Calculated properties

Ca2Ir2Pt [Immm]
functional: DFT (r2SCAN)
ρλ along the worst axis: 149 ×10⁻¹⁶ Ω m²

CaC2O4 [Pmna]
functional: DFT (r2SCAN)
C44: 8.1 GPa
C55: 26.7 GPa
C66: 0.7 GPa

orthorhombic CaNi4Ge [#65]
functional: DFT (r2SCAN)
L* value: 82
redness (a*): 0.00
CIELAB yellow-blue coordinate b*: 6
chroma C*: 6

hexagonal Zr3NiRhPdAl3 [#174]
functional: DFT (r2SCAN)
ρλ along the worst axis: 111 ×10⁻¹⁶ Ω m²

Ti2NbPtN [P4/mmm]
functional: DFT (r2SCAN)
Drude plasma frequency: 3.63 eV
√⟨v_F²⟩: 3.60 ×10⁵ m/s
λ × ρ0: 15.0 ×10⁻¹⁶ Ω m²
plasma frequency along the direction where it is lowest: 3.42 eV
ωp,max: 4.01 eV
resistivity scaling figure of merit ρλ for the best axis: 12.1 ×10⁻¹⁶ Ω m²

triclinic C11H9Cl2N3O [#2]
functional: r2SCAN+rVV10
hull distance: 343 meV/atom
atomisation energy per atom: 4.93 eV per atom
theoretical density: 1.59 g/cm3

orthorhombic Ba2ZrOSe3 [#71]
functional: r2SCAN+rVV10
electron effective mass: 0.58 m_0

VRuRhGa [F-43m]
functional: DFT (r2SCAN)
ε2 at 0.5 eV excluding the intraband (Drude) term: 46
ε2 at 0.75 eV excluding the intraband (Drude) term: 25
ε2 at 1 eV excluding the intraband (Drude) term: 25
ε2 at 1.25 eV excluding the intraband (Drude) term: 25
ε2 at 1.5 eV excluding the intraband (Drude) term: 29
ε2 at 2 eV excluding the intraband (Drude) term: 32

Mg(ClO4)2 [P21/c]
functional: r2SCAN shifted to the HSE06 gap
n∞: 1.59
ε∞: 2.52
589 nm refractive index: 1.60
long-wavelength Δn: 0.018
birefringence at 589 nm: 0.018
constringence: 77

hexagonal TbAuIn [#189]
functional: DFT (r2SCAN)
number of 5d electrons per terbium atom in filled states: 2.2
mean energy of the filled terbium 5d states measured from the Fermi level: -2.58 eV
number of 5d electrons per gold atom in filled states: 9.5
mean energy of the filled gold 5d states measured from the Fermi level: -5.28 eV
number of 5s electrons per indium atom in filled states: 1.2
mean energy of the filled indium 5s states measured from the Fermi level: -6.03 eV

orthorhombic BaLaAg10 [#47]
functional: DFT (r2SCAN)
enthalpy of formation: -0.16 eV per atom

monoclinic KCdPS4 [#11]
functional: r2SCAN+rVV10
enthalpy of formation: -0.79 eV per atom

rhombohedral Fe2ZnC [#160]
functional: DFT (r2SCAN)
width of the energy range where the principal components of Re ε differ in sign: 0.00 eV
mean ε2 over 800–2500 nm (interband only, no Drude term): 20

hexagonal InTaSe2 [#187]
functional: DFT (r2SCAN)
average QTAIM charge of In: 0.37 e
average QTAIM charge of Ta: 1.52 e
average QTAIM charge of Se: -0.94 e

Hf4RuRh3 [I4/mmm]
functional: DFT (r2SCAN)
hafnium 5d density of states at the Fermi energy per eV per hafnium atom: 0.65
ruthenium 4d density of states at the Fermi energy per eV per ruthenium atom: 0.39
rhodium 4d density of states at the Fermi energy per eV per rhodium atom: 0.63

KNaCd3O4 [Cm]
functional: DFT (r2SCAN)
enthalpy of formation: -1.28 eV per atom

cubic Nb2Co6B [#225]
functional: DFT (r2SCAN)
average QTAIM charge of Nb: 1.30 e
average QTAIM charge of Co: -0.37 e
average QTAIM charge of B: -0.36 e

hexagonal NbCoB4 [#191]
functional: DFT (r2SCAN)
magnitude of CQ(Co): 43.8 MHz
highest pure quadrupole resonance frequency of cobalt: 9.39 MHz
principal EFG component Vzz at the B site: 0.64 ×10²¹ V/m²
boron electric field gradient (EFG) asymmetry parameter: 0.00
magnitude of CQ(B): 0.628 MHz
highest pure quadrupole resonance frequency of boron: 0.314 MHz

hexagonal TiPtAl [#189]
functional: DFT (r2SCAN)
optical absorption per unit volume of a small spherical particle in water between 400 and 700 nm: 14 μm²/μm³
optical absorption per unit volume of a small spherical particle in water between 700 and 1350 nm: 3.3 μm²/μm³

hexagonal ScIrAl [#189]
functional: DFT (r2SCAN)
scandium 3d density of states at the Fermi energy per eV per scandium atom: 0.79
iridium 5d density of states at the Fermi energy per eV per iridium atom: 0.35
aluminum 3p density of states at the Fermi energy per eV per aluminum atom: 0.49

triclinic VSbO2F6 [#2]
functional: r2SCAN+rVV10
number of 3d electrons per vanadium atom in filled states: 2.8
occupied V 3d band centre relative to the VBM: -3.16 eV
number of 5s electrons per antimony atom in filled states: 0.6
occupied Sb 5s band centre relative to the VBM: -7.38 eV
number of 5p electrons per antimony atom in filled states: 0.8
occupied Sb 5p band centre relative to the VBM: -4.20 eV

tetragonal HfCoRh2 [#123]
functional: DFT (r2SCAN)
principal EFG component Vzz at the Hf site: -0.90 ×10²¹ V/m²
hafnium electric field gradient (EFG) asymmetry parameter: 0.00
magnitude of CQ(Hf): 73.3 MHz
highest pure quadrupole resonance frequency of hafnium: 15.7 MHz
principal EFG component Vzz at the Co site: 6.46 ×10²¹ V/m²
cobalt electric field gradient (EFG) asymmetry parameter: 0.00

KZn2PuCl8 [R-3]
functional: r2SCAN+rVV10
total magnetic moment per atom: 0.42 μB per atom

tetragonal Sr2SnO4 [#138]
functional: GW (G0W0 from r2SCAN)
computed smallest direct gap: 5.22 eV
renormalisation factor Z at the valence-band maximum: 0.77
Z_CBM: 0.84
computed band gap including spin-orbit coupling: 5.22 eV
computed minimum direct band gap with spin-orbit coupling: 5.22 eV
measured: Sr2SnO4 (Cmce): optical gap = 4.6 eV (roughly, at an unstated temperature, by optical absorption)